First-principles data

crystal  symmetry  case  functional  mean atomic volume [Å³/atom]  experiment
YScAl2N4  Cmmm  at 8 GPa  PET-MAD-S 1.6 (machine-learned potential)  10.6  -
hafnium zirconate (HfZrO4)  Pmmn  at 8 gigapascals  SevenNet-0 (machine-learned potential)  11.0  -
CrOsO6  P4/mbm  -  r2SCAN meta-GGA  11.9  -
zincblende iron mononitride  F-43m  under biaxial strain of -2.4% in the (001) plane  DFT (PBE)  9.5  unstrained FeN (F-43m): volume = 9.99 Å³/atom (diffraction)